How well do first-principles methods describe Ti8O15 (P-1)?

Volume. Measurements give 10.51 Å³/atom (diffraction) and 10.52 Å³/atom (diffraction). Calculations give 10.62 Å³/atom with r²SCAN+U and 10.52 Å³/atom with DFT-r2SCAN.

Formation energy. Measurements give -7105 kJ/mol, or -3.2017 eV/atom (formation enthalpy, 298 K). Calculations give -3.174 eV/atom with DFT-HSE06, -3.3 eV/atom with DFT-r2SCAN, -3.268 eV/atom with r²SCAN+U and -3.056 eV/atom with SevenNet-0 (machine-learned potential).